DFT results

Calculations on the (100) face of FeNiB2 [No. 31] (6.1 Å thick) with DFT-LDA (remark: doubtful) yield a work function φ of 5.24 eV. With DFT (PBEsol), we obtain for CeHfO4 [P4/mmm] a low-frequency dielectric constant of 39.8. Calculations on YScGeSiO7 [No. 1] with optB86b-vdW yield an electron effective mass of 0.53 m0. Calculations on a neutral missing In atom (v(In)) (site 1 of 4) in ordered In0.8Al0.2As [No. 8] (supercell of 30 atoms) with DFT (r2SCAN) yield a mean outward displacement of first-shell atoms from the defect site of -0.260 Å and a maximum host-atom displacement of 0.311 Å. With RPBE, we obtain for W incorporated on the Ta sublattice (W(Ta)) in ferroelectric lithium tantalate (substituted fraction x = 1/8) (remark: doubtful) a total spin magnetic moment of the cell of 0.333 μB and a largest local magnetic moment (spin contribution) of 0.112 μB. With GW (G0W0@PBEsol), we obtain for InGa2AlP4 [No. 6] a calculated electronic band gap of 1.80 eV. Calculations on Sn2TiSiO8 [No. 6] with DFT (PBE) yield a maximum phonon frequency at Γ (simulation cell) of 808.5 1/cm and a reciprocal of the direction-averaged inverse hole effective mass of 1.669 m0. Calculations on GaAl2N3 [No. 164] with HSE06@PBE yield a calculated electronic band gap of 4.21 eV. As measured, GaAl2N3 (alloy, P63mc) has a band gap of 4.87 eV (film, optical transmittance and reflectance). Calculations on a sheet of TaWS4 [Cm] (1 layer) with PBE+D3(BJ) yield a work function φ of 5.77 eV. With DFT (r2SCAN), we obtain for Mg3PSb [No. 67] a DOS near EF (about ±0.4 eV) of 0.178 states/eV per atom. With PET-OMat-S (machine-learned potential), we obtain for a sheet of SnPb3Te2Se2 a maximum phonon frequency at Γ (simulation cell) of 167.0 1/cm. Calculations on the (010) surface of BaZnF4 [Cmc21] (7.3 Å film) with DFT (r2SCAN) yield an avg. NN distance rNN of 2.096 Å, a height difference between the highest and lowest nuclei in the film of 5.471 Å and a minimum nearest-neighbour distance of 1.921 Å. Calculations on Si incorporated on the Ga sublattice (Si(Ga)) in ordered Ga0.5Al0.5P [No. 115] (substituted fraction x = 1/8) with DFT (PBE) (remark: doubtful) yield a substitution energy of 1.42 eV. Calculations on the (010) face of WGeSi [No. 8] (6.9 Å thick) with PET-OMat-S (machine-learned potential) yield a surface energy per unit area of 1.74 J m-2. Calculations on GeCSi6 [No. 6] with DFT (PBE) yield a mean atomic volume of 17.9 A^3/atom. Calculations on ScZnInO4 [No. 160] with SevenNet-0 (machine-learned potential) yield a ΔEf of -2.22 eV per atom. Calculations on the (11-20) face of PbCdTe2 [No. 166] (4.4 Å thick) with DFT (PBEsol) yield a surface energy per unit area of 0.21 J m-2. With DFT (PBEsol), we obtain for Mg6SiSnGe [Imm2] a mean atomic volume of 22.6 A^3/atom. With DFT (PBEsol), we obtain for Cu substituting for Ag in NaAg2 [P6/mmm] (1 in 18) a substitution energy of 0.54 eV. With DFT (PBEsol), we obtain for Pb incorporated on the Bi sublattice (Pb(Bi)) in Ba4Bi3 [No. 220] (substituted fraction x = 1/12) a substitution energy of 1.10 eV. With DFT (PBE), we obtain for silver metagermanate [No. 59] (remark: doubtful) a DOS near EF (about ±0.4 eV) of 0.106 states/eV per atom. With DFT (PBEsol), we obtain for the (010) face of ordered Hf0.5Ti0.5O2 [No. 18] (5.1 Å thick) an E_vac − E_VBM of 6.77 eV. Calculations on the (001) face of CoFe [No. 67] (7.9 Å thick) with DFT (r2SCAN) yield a net magnetization of 2.35 μ_B/atom. With DFT (PBE), we obtain for the (100) face of niobium arsenide [No. 109] (5.2 Å thick) a work function φ of 4.52 eV.